DFT-PBEsol predicts that CaLa2IrO6 in R-3 (at the lattice parameters of CaLa2CoO6) has a transverse speed of sound in a polycrystal of 1.699 km/s and an elastic Debye temperature of 248.3 K. HSE12 predicts that La2SnBr2 in R-3m (biaxially strained by +1% in the (0001) plane) has a calculated smallest direct gap of 1.110 eV. PET-OMat-S (machine-learned potential) gives Fe5BGe2 in I4/mcm (at the lattice parameters of Fe5BSi2) a bulk modulus of 236 GPa. HSE06+D3(BJ) gives laitakarite (Bi4Se3) in R-3m (uniaxially strained by +2.4% along [11-20]) a calculated band gap of 0.00 eV. DFT-r2SCAN gives Ti2TaAlIr4Ru8 in Fmm2 an energy of formation of -0.36 eV per atom. rev-vdW-DF2 gives HfPtSe2Te2 in P3m1 (at the lattice parameters of TiPtSe2Te2) a density of states within about 0.2 eV of the Fermi level of 0.219 states/eV per atom. DFT-PBEsol gives Mn2CoCd in F-43m (remark: not the ground state; doubtful) a density of states within about 0.2 eV of the Fermi level of 1.014 states/eV per atom and a spin polarisation near the Fermi level of 3.12 %. DFT-HSE06 predicts that Co in P4132 (-1.2% biaxial strain in the (001) plane) has a net moment of 1.89 μB per atom. In experiments on unstrained Co (phase not stated), the saturation moment per atom is 1.72 μB (at absolute zero). r²SCAN+rVV10 predicts that C4H2N2S4 in P2_1/c (under 4.5 GPa pressure) has a density of states within about 0.4 eV of the Fermi level of 0.155 states/eV per atom. WC gives double perovskite Sr2AlTaO6 a volume of 11.8 Å³ per atom. PET-OMAD-S (machine-learned potential) predicts that SrNiSO6 in P312 (biaxially strained by -0.5% in the (0001) plane) has an energy relative to the unstrained cell of 0.529 meV/atom and a mean in-plane stress, positive in tension of -1.425 GPa. GFN1-xTB (tight binding) gives In4AlP4As in R3m a volume of 25.6 Å³ per atom. WC gives K2LiBi in Cmcm a mean electron mass of 0.09 electron masses. DFT-r2SCAN gives In2Ga3P4Sb in Cm (uniaxially strained by +1.2% along [010]) a lattice constant a of 13.38 Å, a lattice constant b of 4.125 Å, a lattice constant c of 9.958 Å, a density of 4.734 g/cm³, a mean distance to the nearest neighbour of 2.428 Å and a shortest distance from P to its first shell of neighbours of 2.367 Å. rVV10 predicts that Fe3PbTe2 in P6_3/mmc has an elastic constant C13 of 11.51 GPa, an elastic constant C33 of 49.81 GPa, an elastic constant C44 of 13.83 GPa, a largest spin moment on one atom of 2.680 μB and a Poisson's ratio (Hill average) of 0.325. DFT-r2SCAN predicts that Ag3LaGa2O6 in C2/m (uniaxially strained by -2% along [100]) has an energy relative to the unstrained cell of 2.615 meV/atom and a uniaxial stress, positive in tension of -2.988 GPa. DD-PBE0 predicts that orthorhombic perovskite YScO3 (uniaxially strained by +1.5% along [100]) has a calculated smallest direct gap of 6.557 eV and a median energy of the optical transitions of 10.52 eV. DFT-r2SCAN gives RbKMg2BiSb in Pmm2 (remark: doubtful: it includes the strain energy of another functional's geometry) an energy relative to the Imm2 order of -0.258 meV/atom. DFT-HSE06 gives NaBiS2 in R3m (R3m order with 40% unlike pairs) a calculated band gap of 1.88 eV. Experimentally, NaBiS2 (alloy, Fm-3m) has a band gap of 1.4 eV (nanostructure, optical absorption). BEEF-vdW predicts that FePdS2 in P-6m2 (at 16 GPa) has a density of states within about 0.2 eV of the Fermi level of 0.762 states/eV per atom and a mean Fermi velocity of 3.017 10⁵ m/s. DFT-PBEsol predicts that B7N5P2 in R3m (biaxially strained by -0.75% in the (11-20) plane) has a density of states within about 0.4 eV of the Fermi level of 0.071 states/eV per atom, an energy relative to the unstrained cell of 2.062 meV/atom and a mean in-plane stress, positive in tension of -5.761 GPa. DFT-HSE06 gives Ba2Bi2O5 in P2_1/c a calculated band gap of 2.94 eV. DFT-HSE06 predicts that NaCl3 in R-3m (+1% uniaxial strain along [1-100]) has a calculated band gap of 3.66 eV. DFT-HSE06 gives WIr in Cmmm a volume of 14.9 Å³ per atom. In experiments on WIr (Pmma), the volume is 14.78 Å³/atom (diffraction).